1. CdMgS4Zn2 (11-20) in P3m1, d_slab = 7.8 Å: GGA-PBEsol electron affinity (EA) 3.72 eV
2. GeSi3 in P-4m2, neutral Cu_i, 32-atom simulation cell, Si-rich chemical potentials: RPBE defect formation energy 1.63 eV
3. PdTh in Pnma: r²SCAN unit-cell parameter a 7.306 angstrom, b lattice parameter 4.577 angstrom, lattice constant c 5.842 angstrom, calculated density 11.51 g/cm3, average nearest-neighbor distance 2.990 angstrom, minimum interatomic distance 2.954 angstrom [measured: a = 7.249, b = 4.571, c = 5.856 Å (diffraction, on the paper's own axes)]
4. GaIn4Te5 (100) in C2/m, d_slab = 12.4 Å: GGA-PBEsol surface energy γ 0.41 J m-2
5. AlGa2Li3O6 in C2/m: GGA-PBEsol heat of formation -2.32 eV atom⁻¹
6. Ba3GeO5 in I4/mcm, neutral V_Ba (8-fold site), periodic cell with 36 atoms: DFT-LDA maximum atom-resolved spin moment 0.493 Bohr magnetons
7. NbMo5 in Cmmm: GGA-PBE average volume per atom 16.3 Å3/atom
8. HfSSe3Ta in Cm: PBE+D3(BJ) average interlayer spacing 6.027 angstrom
9. GeTe4Zr in Cmc21, sheet, 1-layer slab: vdW-DF2 m_h* (harmonic average over directions) 0.188 m₀
10. RuNiAl2 in P4/mmm, (110) surface, 6.3 Å film: GGA-PBE DOS within ~0.2 eV of E_F 0.487 states/eV per atom
11. Pd2Sb2Y in P4/nmm: GGA-PBEsol (remark: doubtful: it includes the strain energy of another functional's geometry) heat of formation -0.67 eV atom⁻¹
12. N6Nb2Ti3Zr in P4/mmm, C_N (next to 6 Ti), 16.7% C substitution: r²SCAN DOS within ~0.4 eV of E_F 0.389 states/eV per atom
13. LaNb2O14Y5 in C2/m: GGA-PBEsol m_h* (harmonic average over directions) 1.959 m₀
14. Hf2CN in P4/mmm: WC (remark: doubtful: it includes the strain energy of another functional's geometry) HfN–HfC mixing energy (Fm-3m endmembers as reference) -63.17 meV atom⁻¹
15. ZrTi3S4O4 in Cm: SevenNet-0+D3(BJ) (machine-learned potential) Debye temperature Θ_D from the average sound velocity 273.2 K
16. L12 AuCu3 (111) in Pm-3m, d_slab = 4.3 Å: GGA-PBE electron work function 4.94 eV
17. wurtzite magnesium telluride, neutral V_Te, periodic cell with 36 atoms: HSE06@PBE calculated widest DOS gap near the Fermi level E_F 2.074 eV, calculated HOMO-LUMO gap 2.074 eV [measured: undoped MgTe (β, wurtzite, P63mc): band gap = 3.49 eV (direct)]
18. HfO12Sr4Ti2Zr in Pmm2: GGA-PBEsol average nearest-neighbor distance around Zr (CN = 6) 2.053 angstrom
19. BiSbTe3 in C2/m, sheet, N = 2 layers: vdW-DF-cx electron affinity (EA) 4.48 eV
20. In4NSb3 in P-4m2, Cd substituting for In (next to 2 N), 25% Cd: GGA-PBEsol lattice constant c 12.99 angstrom, average distance from the impurity site to the 2 nearest atoms 2.353 angstrom, volumetric strain based on volume per atom -1.635 %
21. GeMg5 in R32, neutral V_Mg (next to 3 Ge and 9 Mg), periodic cell with 24 atoms: GGA-PBE DOS within ~0.4 eV of E_F 0.429 states/eV per atom
22. Ni3Fe in Cmmm, Cu substituting for Ni (next to 2 Fe and 10 Ni), 16.7% Cu: WC DOS within ~0.4 eV of E_F 0.975 states/eV per atom, near-E_F spin polarization -58.80 %, total magnetic moment per cell 8.271 Bohr magnetons, maximum atom-resolved spin moment 2.711 Bohr magnetons
23. copper monochloride (CuCl), (110) film, ≈9 Å thick, Cl → I substitution at the outermost Cl sites: HSE electron affinity (EA) 3.42 eV
24. Ge2O8SiSn in Immm: GGA-PBEsol calculated density 5.974 g/cm3, average nearest-neighbor distance 1.849 angstrom, unit-cell parameter a 5.841 angstrom, b lattice parameter 6.258 angstrom, lattice constant c 6.389 angstrom, average nearest-neighbor distance around Sn (CN = 6) 2.018 angstrom
25. B27 titanium monosilicide: r²SCAN heat of formation -0.80 eV atom⁻¹ [measured: formation enthalpy = -39.2 kcal/mol (orthorhombic)]
26. Ge5Si4Sn in Cm, neutral Si_Ge (site 3 of 5), pure-element reservoirs, 30-atom supercell: DFT-LDA (remark: doubtful: it includes the strain energy of another functional's geometry) defect formation energy 0.04 eV
27. Ga3N2P in P63mc, C substituting for N (site 1 of 2), 8.33% C: GGA-PBE DOS within ~0.4 eV of E_F 0.070 states/eV per atom
28. CoCuGe2 in Pmn21: GGA-PBEsol unit-cell parameter a 3.476 angstrom, b lattice parameter 5.337 angstrom, lattice constant c 5.808 angstrom
29. In3Sn2 (110) in C2/m, d_slab = 13.8 Å: GGA-PBE DOS within ~0.2 eV of E_F 0.479 states/eV per atom
30. CoCu (11-20) in P-6m2, d_slab = 6.1 Å: GGA-PBEsol DOS within ~0.2 eV of E_F 1.123 states/eV per atom, near-E_F spin polarization -74.14 %, maximum atom-resolved spin moment 1.809 Bohr magnetons
31. GaIn3Se2Te2 in P3m1: PBE+D3(BJ) calculated HOMO-LUMO gap 0.063 eV
32. Al4PSb3 in Pmm2, Ge substituting for P, under +2% of biaxial strain in the (001) plane, 1 in 4: GGA-PBE (remark: doubtful: it includes the strain energy of another functional's geometry) substitution energy E_sub 1.49 eV